When the (100) surface plane of Li3SbO4 in No. 139 (8.3 Å film) is calculated with r²SCAN, the calculated band gap is 2.75 eV.
We ran GGA-PBE on the (110) surface plane of galena (PbS) (12.5 Å film) and found that its calculated band gap is 1.05 eV. Experimentally, bulk PbS (Fm-3m) has a band gap of 0.4 eV (bulk).
When an isolated sheet of BP in No. 194 (4 layers) is calculated with HSE, the calculated band gap is 0.59 eV. Experiment gives bulk BP (zinc blende, F-43m) a band gap of 2.0 eV.
We ran vdW-DF-cx on Ga4PSb3 in No. 38 and found that its calculated band gap is 0.00 eV.
We ran HSE on WNb3Se4S4 in No. 1 and found that its calculated band gap is 0.00 eV.
When SbNbN2Cl2 in No. 160 is calculated with GGA-PBE, the calculated band gap is 0.00 eV.
We ran SCAN on a (100)-oriented film of MoTaGe2Si2 (about 8 Å thick (on the ordered crystal's own axes), with Ti for the outermost Ge) and found that its calculated band gap is 0.00 eV.
We ran GGA-PBEsol on a (100) film of AgCuIn4 (about 10 Å thick) and found that its calculated band gap is 0.00 eV.
We ran HSE06@PBE on an isolated sheet of Sn2SSe3 in No. 7 (2 layers) and found that its calculated band gap is 1.51 eV.
When orthorhombic SnSe in No. 62 is calculated with WC, the calculated band gap is 0.48 eV. Measurements on it find a band gap of 0.9 eV (orthorhombic GeS type).
We ran GGA-PBEsol on the (010) surface plane of marcasite-type RuSb2 (6.7 Å film) and found that its calculated band gap is 0.00 eV. As measured, bulk RuSb2 (Pnnm) has a band gap of 0.3 eV (powder, 300 K, thermal activation of conductivity).
We ran GW (G₀W₀@PBE) on zinc-blende GaP in No. 216 and found that its calculated band gap is 2.08 eV. Measurements on it find a band gap of 2.25 eV (zincblende, indirect).
We ran r²SCAN on TaP in No. 187 and found that its calculated band gap is 0.00 eV. When TaP (I41md) is measured, the band gap is 0 eV (metallic, no gap).
We ran PW91 on the (100) surface plane of InSc2YN4 in No. 119 (6.9 Å film) and found that its calculated band gap is 0.88 eV.
When the (110) surface plane of B2 CdCa (13.3 Å film) is calculated with RPBE, the calculated band gap is 0.00 eV.
We ran PBE+D3(BJ) on Al2AsP in No. 26 and found that its calculated band gap is 1.75 eV.
When an isolated sheet of monoclinic GeP (1 layer) is calculated with PBE0@PBE, the calculated band gap is 3.07 eV. As measured, bulk GeP (C2/m) has a band gap of 0.9 eV.
When the (11-20) surface plane of SnPb2Se3 in No. 164 (8.5 Å film) is calculated with HSE, the calculated band gap is 1.26 eV. Experimentally, SnPb2Se3 (alloy, Fm-3m) has a band gap of 0.1 eV (film, doped, 2 K, infrared Landau-level magneto-spectroscopy).
We ran HSE06@PBE on polar orthorhombic HfO2 in No. 29 and found that its calculated band gap is 6.29 eV. Experimentally, HfO2 (P21/c) has a band gap of 5.9 eV.
We ran PBE+D3(BJ) on an isolated sheet of Ga2SeS in No. 156 (1 layer) and found that its calculated band gap is 2.26 eV.
We ran GGA-PBE on a (10-10) film of Ti (about 10 Å thick) and found that its calculated band gap is 0.00 eV.
We ran r²SCAN on the (010) surface plane of Ta2O5 in No. 59 (19.7 Å film) and found that its calculated band gap is 1.44 eV. Experimentally, bulk Ta2O5 (Amm2) has a band gap of 4.0 eV (powder, diffuse reflectance).
When an isolated sheet of MoWS2Se2 in No. 8 (5 layers) is calculated with HSE06@PBE, the calculated band gap is 1.42 eV. Measurements on MoWS2Se2 (alloy, P63/mmc) find an optical gap of 1.74 eV (nanostructure, UV-Vis absorbance).
When K4AgAuP2 in C2/m is calculated with HSE, the calculated band gap is 1.68 eV.
We ran r²SCAN on Zn2CdO3 in No. 8 and found that its calculated band gap is 0.62 eV.
We ran BLYP on the (010) surface of In2O3 in Pbcn (5.5 Å film) and found that its calculated band gap is 0.66 eV. In the lab, bulk In2O3 (cubic, Ia-3) shows a band gap of 2.8 eV.
When Ge4S2SeTe in No. 8 is calculated with GGA-PBEsol, the calculated band gap is 0.20 eV.
When the (100) surface of ZrO2 in P42/nmc (7.1 Å film) is calculated with DFT-LDA, the calculated band gap is 3.33 eV. Experimentally, bulk ZrO2 (tetragonal, P42/nmc) has a band gap of 5.8 eV.
When the (110) surface of NaNO2 in Imm2 (12.1 Å film) is calculated with HSE06@PBE, the calculated band gap is 4.41 eV. As measured, bulk NaNO2 (Imm2) has an optical gap of 3.14 eV (single crystal, 298 K, approximate, optical absorption edge).
We ran HSE on the (001) surface plane of α-cristobalite SiO2 (5.3 Å film) and found that its calculated band gap is 5.09 eV. Experimentally, bulk SiO2 (phase not stated) has a band gap of 9.0 eV (300 K).
We ran DFT-LDA on an isolated sheet of SnZrS4 in No. 10 (1 layer) (remark: doubtful: the gap is so narrow that the bands may be crossed or inverted) and found that its calculated band gap is 0.04 eV.
When the (010) surface plane of BiInAg in No. 44 (10.6 Å film) is calculated with GGA-PBEsol, the calculated band gap is 0.00 eV.